Task: estimate the r2SCAN+rVV10 result for Ra2PdO3 (Immm).
Answer: mean atomic volume 18.6 Å³ per atom

Task: estimate the r²SCAN result for Na2CuZnAl3Si2 (Imm2).
Answer: mean atomic volume 18.7 Å³ per atom

Q: What does HSE give for Mg3B2N4 (P2/c)?
A: The mean atomic volume is 14.6 Å³ per atom.

Q: What does r²SCAN give for Ti3TaO2 (P-6m2)?
A: The mean atomic volume is 12.3 Å³ per atom.

As measured, BiInO3 (Pna21) has a volume of 13.99 Å³/atom (diffraction).
Task: estimate the r²SCAN result for BiInO3 (bismuth indate) (I4/m).
Answer: mean atomic volume 17.3 Å³ per atom

Q: What does r2SCANh give for BiRhHf16Ti6O48 (Cmmm)?
A: The mean atomic volume is 11.9 Å³ per atom.

Task: estimate the r²SCAN result for GaAl4N5 (Cmc2_1).
Answer: mean atomic volume 10.6 Å³ per atom

Q: What does r²SCAN give for La2BC (C2/m)?
A: The mean atomic volume is 24.2 Å³ per atom.